Within r²SCAN+D3(BJ), TiMoSe<sub>2</sub>Te<sub>2</sub> (P3m1, No. 156) is found to have a ρ<sub>calc</sub> of 6.491 g/cm³, a mean NN distance of 2.612 Å, a lattice parameter a of 3.508 Å, a lattice parameter c of 13.37 Å and a mean bond length between the Ti site and its 6 nearest neighbours of 2.651 Å.
Pb<sub>2</sub>SrTeO<sub>6</sub> (Fm-3m, No. 225) was studied in PBE, where its ρ<sub>calc</sub> equals 7.597 g/cm³, its mean NN distance equals 2.202 Å, its lattice parameter a equals 8.592 Å and its mean bond length between the Sr site and its 6 nearest neighbours equals 2.357 Å.
SnNi<sub>2</sub>Ag (Fm-3m, No. 225) was studied in PBEsol, where its ρ<sub>calc</sub> equals 10.14 g/cm³, its mean NN distance equals 2.635 Å, its lattice parameter a equals 6.085 Å and its mean bond length between the Ag site and its 8 nearest neighbours equals 2.635 Å.
Within PBEsol, Hg<sub>3</sub>SeTe<sub>2</sub> (P3m1, No. 156) is found to have a ρ<sub>calc</sub> of 7.928 g/cm³, a mean NN distance of 2.740 Å, a lattice parameter a of 4.523 Å, a lattice parameter c of 11.06 Å and a mean bond length between the Hg site and its 4 nearest neighbours of 2.770 Å.
Ru<sub>2</sub>BaSrO<sub>6</sub> (I-42m, No. 121) was studied in PBE, where its ρ<sub>calc</sub> equals 6.782 g/cm³, its mean NN distance equals 2.141 Å, its lattice parameter a equals 5.633 Å, its lattice parameter c equals 8.072 Å and its mean bond length between the Ba site and its 4 nearest neighbours equals 2.711 Å.
As measured, InP (P63mc) has a = 4.142, c = 6.801 Å (nanostructure, X-ray diffraction). As measured, InP (cubic, F-43m) has a density of 4.81 g/cm³ (300 K). Within PBE, wurtzite InP (P63mc) is found to have a ρ<sub>calc</sub> of 4.580 g/cm³, a mean NN distance of 2.577 Å, a lattice parameter a of 4.205 Å, a lattice parameter c of 6.901 Å and a mean bond length between the P site and its 4 nearest neighbours of 2.580 Å.
In4GaBP6 (Cm) was studied in r2SCAN, where its ρ<sub>calc</sub> equals 4.539 g/cm³, its mean NN distance equals 2.338 Å, its lattice parameter a equals 17.58 Å, its lattice constant b equals 3.941 Å, its lattice parameter c equals 7.865 Å and its conventional unit cell angle β equals 103.0 degrees.
SnMgP<sub>2</sub> (R3m, No. 160) was studied in r2SCAN, where its ρ<sub>calc</sub> equals 3.398 g/cm³, its mean NN distance equals 2.483 Å, its lattice parameter a equals 4.133 Å, its lattice parameter c equals 20.31 Å and its mean bond length between the P site and its 4 nearest neighbours equals 2.540 Å.
Al<sub>3</sub>TaLaCa<sub>3</sub>O<sub>12</sub> (Amm2, No. 38) was studied in PBEsol, where its ρ<sub>calc</sub> equals 5.373 g/cm³, its mean NN distance equals 2.002 Å, its lattice parameter a equals 3.832 Å, its lattice constant b equals 10.69 Å, its lattice parameter c equals 10.76 Å and its mean bond length between the Ca site and its 12 nearest neighbours equals 2.704 Å.
Within r²SCAN+D3(BJ), Sn<sub>5</sub>CdO<sub>6</sub> (Pm, No. 6) (P = 2.5 GPa) is found to have a ρ<sub>calc</sub> of 7.052 g/cm³, a mean NN distance of 2.161 Å and a mean bond length between the Cd site and its 3 nearest neighbours of 2.229 Å.
Within LDA, NbSi<sub>7</sub>C<sub>8</sub> (P3m1, No. 156) is found to have a ρ<sub>calc</sub> of 3.757 g/cm³, a mean NN distance of 1.893 Å, a lattice parameter a of 3.091 Å, a lattice parameter c of 20.59 Å and a mean bond length between the Nb site and its 4 nearest neighbours of 2.054 Å.
PtSnSe<sub>4</sub> (P3m1, No. 156) was studied in r²SCAN+D3(BJ), where its ρ<sub>calc</sub> equals 7.232 g/cm³, its mean NN distance equals 2.607 Å, its lattice parameter a equals 3.761 Å, its lattice parameter c equals 11.80 Å and its mean bond length between the Se site and its 3 nearest neighbours equals 2.607 Å.
Ir<sub>2</sub>MgO<sub>4</sub> (Fd-3m, No. 227) (+3% (001) biaxial strain) was studied in PBEsol, where its ρ<sub>calc</sub> equals 9.548 g/cm³, its mean NN distance equals 2.071 Å, its smallest first-neighbour distance of oxygen equals 2.070 Å, its largest O–ligand distance in the first coordination shell equals 2.084 Å and its ε<sub>⊥</sub> (normal to the (001) plane) equals -4.507 %.
Bi<sub>4</sub>Zn<sub>4</sub>CaSr (P2/m, No. 10) was studied in PBEsol, where its ρ<sub>calc</sub> equals 7.384 g/cm³, its mean NN distance equals 2.866 Å, its lattice parameter a equals 7.607 Å, its lattice constant b equals 4.585 Å, its lattice parameter c equals 7.902 Å and its conventional unit cell angle β equals 91.25 degrees.
In the lab, TiGe (orthorhombic, Pmm2) shows a density of 5.86 g/cm³. TiGe (R-3m, No. 166) was studied in PBEsol, where its ρ<sub>calc</sub> equals 6.332 g/cm³, its mean NN distance equals 2.723 Å, its lattice parameter a equals 2.922 Å, its lattice parameter c equals 12.82 Å and its mean bond length between the Ge site and its 12 nearest neighbours equals 2.822 Å.
GeBi<sub>2</sub>Sb<sub>2</sub>Se<sub>7</sub> (P3m1, No. 156) was studied in rev-vdW-DF2, where its ρ<sub>calc</sub> equals 6.586 g/cm³, its mean NN distance equals 2.859 Å, its lattice parameter a equals 4.094 Å, its lattice parameter c equals 22.35 Å and its mean first-shell distance at the Se site equals 2.927 Å.